DFT (r2SCAN) predicts that In2Sn2BiSb in P-4m2 has a density of 6.697 g/cm³, a mean distance to the nearest neighbour of 3.168 Å, a mean distance from Bi to its 4 nearest neighbours of 3.228 Å and a mean distance from Sb to its 4 nearest neighbours of 3.138 Å.

r²SCAN+D3(BJ)-ATM+SOC predicts that Sr$_2$Cu$_3$Sn in R$\bar{3}$m has a volume of 21.1 Å³ per atom.

DFT-PBEsol gives rocksalt ZrC in Fm$\bar{3}$m (uniaxial strain ε = +2% along [111]) (remark: without LO-TO splitting) a top optical phonon of 443 cm⁻¹. In the lab, unstrained ZrC (Fm-3m) shows a zone-centre TO phonon of 13 THz (zone-centre optical mode, TO and LO not distinguished).

HISS gives Ca5Ga in P4/mmm a calculated band gap of 0.00 eV.

DFT-PBEsol predicts that Y$_2$ZnGeN$_4$ in I$\bar{4}$ has a mean electron mass of 0.41 electron masses.

DFT (LDA) gives Ca2Zn3SSe4 in R3m a volume of 24.7 Å³ per atom.

HSE06+D3(BJ) gives LaY$_2$F$_3$At$_6$ in Cm a calculated band gap of 2.83 eV.

DFT-PBEsol gives MgPb3SnS5 in R3m a calculated band gap of 0.00 eV.

hybrid DFT (HSE06) gives ScZr$_2$N$_3$ in P$\bar{3}$m1 an energy of formation of -1.95 eV per atom.

DFT-PBEsol gives Ba$_2$V$_2$O$_7$ in C2/m a hole mass (harmonic mean over directions) of 2.725 m_e and a highest zone-centre vibration of the computed cell of 896.2 cm⁻¹.

hybrid DFT (HSE06) predicts that LaYAgZn in F$\bar{4}$3m has a bulk modulus of 56 GPa.

hybrid DFT (HSE06) predicts that HfPdAgGa in F$\bar{4}$3m has a lowest optical phonon at the zone centre (negative if imaginary) of 104.2 cm⁻¹.

hybrid DFT (HSE06) predicts that Li$_5$Ni in P$\bar{6}$2m has a lowest optical phonon at the zone centre (negative if imaginary) of 111.3 cm⁻¹.

DFT (r2SCAN) predicts that TaPt in P4/nmm (+1.5% biaxial strain parallel to (100)) has a volume of 16.9 Å³ per atom.

SevenNet-0 (machine-learned potential) gives NbW$_3$S$_8$ in R$\bar{3}$m (remark: doubtful: it includes the strain energy of another functional's geometry) an energy of formation of -0.84 eV per atom.

hybrid DFT (HSE06) gives Ga2Al2As2PSb in P2 a mean distance from As to its 4 nearest neighbours of 2.479 Å and a mean distance from P to its 4 nearest neighbours of 2.417 Å.

B1WC predicts that stishovite (SiO$_2$) in P4$_2$/mnm (uniaxial strain ε = -1% along [100]) has a calculated band gap of 7.38 eV. Measurements on unstrained SiO2 (P42/mnm) find an optical gap of 8.75 eV (single crystal, 290 K, optical absorption threshold).

r²SCAN+D3(BJ) predicts that ScIn$_3$Se$_4$Te$_2$ in Cm (remark: without LO-TO splitting) has a top optical phonon of 250 cm⁻¹.

PBEsol+D3 predicts that Ba$_3$GeO$_5$ in P$\bar{4}$3m has a volume of 18.7 Å³ per atom.

PET-OMat-S (machine-learned potential) predicts that Au2InGaTe4 in I-42m has an energy of formation of -0.24 eV per atom.

DFT (r2SCAN) gives thortveitite (Sc$_2$Si$_2$O$_7$) in C2/m (+1.5% biaxial strain parallel to (100)) a static permittivity of 10.0.

DFT (r2SCAN) gives ordered Mg$_{0.5}$Zn$_{0.5}$O in P6$_3$mc (under 6 GPa) a change in volume of -3.845 %.

DFT (r2SCAN) gives AgAlSTe in Cc an energy of formation of -0.65 eV per atom.

rev-vdW-DF2 predicts that YLu$_3$Zr$_2$P$_6$ in Amm2 has a calculated band gap of 0.00 eV.

MACE-MPA-0 (machine-learned potential) predicts that NaCdP in F$\bar{4}$3m has a lowest optical phonon at the zone centre (negative if imaginary) of 149.4 cm⁻¹.

DFT (LDA) predicts that Heusler Co$_2$MnGa has a density of states within about 0.2 eV of the Fermi level of 0.524 states/eV per atom, a mean Fermi velocity of 1.934 10⁵ m/s, a spin polarisation near the Fermi level of 84.91 % and a largest spin moment on one atom of 2.509 μB. Experiment gives it an ordered moment of 3 μB (L21, for Mn).

GAM predicts that IrSiS in P2$_1$/c has a hole mass (harmonic mean over directions) of 0.359 m_e.

DFT-PBEsol gives TiV$_3$NiZn in I4/mmm a density of states within about 0.4 eV of the Fermi level of 1.034 states/eV per atom and a highest zone-centre vibration of the computed cell of 333.9 cm⁻¹.

DFT-PBEsol gives BaCa$_2$SeO$_6$ in R$\bar{3}$ (+2% biaxial strain parallel to (0001)) a lowest optical phonon at the zone centre (negative if imaginary) of 92.11 cm⁻¹, a mean electronic relative permittivity of 3.904, a long-wavelength refractive index (mean over directions) of 1.976 and a birefringence (extraordinary less ordinary index) of -0.016.

DFT-PBEsol predicts that Rb$_4$HCl$_3$ in Cmmm (under 6 GPa) has a volume of 26.5 Å³ per atom.

OFR2 gives rock-salt MgSe in Fm-3m a calculated smallest direct gap of 3.120 eV. In the lab, MgSe (zinc blende, F-43m) shows a band gap of 4.05 eV (300 K).

SG4 gives ScY$_3$Ag$_2$ in P4/mmm an energy of formation of -0.19 eV per atom.